iron distannide (FeSn₂) in P4/mmm, #123
functional: RPBE
theoretical band gap: 0.00 eV

TlBaSiH in P3m1, #156
functional: PBEsol
theoretical smallest direct gap: 0.180 eV

TiMo in Cmmm, at 8 GPa
functional: LDA
volume: 14.5 Å³/atom

orthorhombic MnCoSi in Pnma
functional: r2SCAN
net magnetic moment: 1.32 μB/atom

AuCu3-type ScIn3 in Pm-3m
functional: PBEsol
remark: doubtful
density of states within about 0.2 eV of the Fermi level: 0.515 states/eV per atom
mean Fermi velocity: 5.747 10⁵ m/s

WMo5 in P2/m
functional: PBEsol
shortest distance from Mo to its first shell of neighbours: 2.707 Å
longest distance from Mo to its first shell of neighbours: 2.720 Å

AlN, sheet
functional: PBE
mean electron effective mass: 0.50 m_e

tungsten(IV) sulfide (WS₂) in P6₃/mmc, #194, biaxial ε∥ = +1.2%, (0001) plane
functional: GFN1-xTB (tight binding)
volume: 17.4 Å³/atom
experiment: unstrained WS2 (P63/mmc): volume 17.68 Å³/atom (diffraction)